{"compound": "SnGeO4", "system": "sheet", "method": "DFT (PBE)", "calculated electronic band gap [eV]": 2.80}
{"compound": "Ni₂AlSb", "space_group": "P4mm", "system": "-1.5% biaxial strain parallel to (100)", "method": "DFT (PBE)", "calculated electronic band gap [eV]": 0.00}
{"compound": "Ga₂PAs", "space_group": "Pmn2₁", "system": "[010] axis strained uniaxially by +1.6%", "method": "HSE06@PBE", "calculated electronic band gap [eV]": 1.86, "lab value": "unstrained Ga2PAs (alloy, F-43m): band gap 2.0 eV (300 K)"}
{"compound": "Ge₄SSe₂Te", "space_group": "Pm", "system": "uniaxially strained by +1% along [010], zero transverse strain", "method": "rev-vdW-DF2", "calculated electronic band gap [eV]": 0.66}
{"compound": "KCuZrS3", "space_group": "Cmcm", "system": "+2% biaxial strain in the (100) plane", "method": "B3LYP", "calculated electronic band gap [eV]": 1.81, "lab value": "KCuZrS3 (Cmcm): optical gap 1.4 eV (at an unstated temperature, by diffuse reflectance, on a powder)"}
{"compound": "BaSrZrTiO₆", "space_group": "Pmm2", "method": "hybrid DFT (HSE06)", "calculated electronic band gap [eV]": 3.85}
{"compound": "Li₃Mg₃Ag₂", "space_group": "Amm2", "system": "+2% biaxial strain parallel to (001)", "method": "PBE+D4", "calculated electronic band gap [eV]": 0.00}
{"compound": "MoSeTe", "system": "sheet, with the lattice vectors of HfSeTe", "method": "rVV10", "calculated electronic band gap [eV]": 0.00}
{"compound": "TaNbS₈", "space_group": "P422", "system": "under +3.6% shear between [100] and [001]", "method": "DFT (PBEsol)", "calculated electronic band gap [eV]": 0.00}
{"compound": "tetragonal YNbO₄", "space_group": "I4₁/a", "system": "P = 5 GPa", "method": "HSE06@PBE", "calculated electronic band gap [eV]": 5.86, "lab value": "YNbO4 (C2/c) at ambient pressure: optical gap 4.3 eV (luminescence excitation spectrum)"}
{"compound": "Cd₃SnSe₃Te", "space_group": "P3m1", "method": "hybrid DFT (HSE06)", "calculated electronic band gap [eV]": 1.35}
{"compound": "Li₇TaO₆", "space_group": "R3", "system": "[0001] axis strained uniaxially by -1.5%", "method": "HSE06@PBE", "calculated electronic band gap [eV]": 6.45}
{"compound": "LaRh2InSn", "space_group": "I4mm", "method": "LAK", "calculated electronic band gap [eV]": 0.00}
{"compound": "cubic CaTiO3", "space_group": "Pm-3m", "system": "at 2.5 GPa", "method": "BLYP", "calculated electronic band gap [eV]": 1.86, "lab value": "CaTiO3 (orthorhombic, Pnma) at ambient pressure: band gap 3.6 eV"}
{"compound": "HfSi3O8", "space_group": "Fmm2", "method": "DFT (PBEsol)", "calculated electronic band gap [eV]": 4.92}
{"compound": "Hf₃ZrO₈", "space_group": "P-4m2", "method": "r2SCAN0", "calculated electronic band gap [eV]": 7.20}
{"compound": "CsLiSnN₂", "space_group": "P-4m2", "system": "-0.5% biaxial strain parallel to (001)", "method": "GW (G₀W₀@PBE)", "calculated electronic band gap [eV]": 1.25}
{"compound": "In4SeS3", "space_group": "Pm", "system": "+3.6% shear strain between [001] and [010]", "method": "HSE03", "remark": "doubtful: the k-points may have missed a band edge, or a crossing of bands", "calculated electronic band gap [eV]": 1.36}
{"compound": "PbSiCSn", "space_group": "R3m", "method": "SCAN", "calculated electronic band gap [eV]": 0.00}
{"compound": "InGaN₂", "space_group": "P-4m2", "system": "[001] axis strained uniaxially by +1.5%", "method": "HSE06@PBE", "calculated electronic band gap [eV]": 1.30, "lab value": "In0.5Ga0.5N (alloy, wurtzite, P63mc): band gap 1.75 eV (film, 295 K, optical absorption)"}
{"compound": "Sn2GeSi7", "space_group": "Cm", "system": "-2% biaxial strain in the (010) plane", "method": "HSE06@PBE", "calculated electronic band gap [eV]": 0.81}
{"compound": "In₂GaAs₂Sb", "space_group": "Imm2", "system": "+0.75% biaxial strain parallel to (001)", "method": "DFT (PBE)", "calculated electronic band gap [eV]": 0.00}
{"compound": "HgZnS₂", "space_group": "P3m1", "system": "-0.8% biaxial strain parallel to (0001)", "method": "PBE0@PBE", "calculated electronic band gap [eV]": 1.92}
{"compound": "PtPb₄", "space_group": "Ccce", "method": "optB88-vdW", "calculated electronic band gap [eV]": 0.00, "lab value": "PtPb4 (tetragonal, related to C16, P4/nbm): band gap 0 eV (a metal, no gap)"}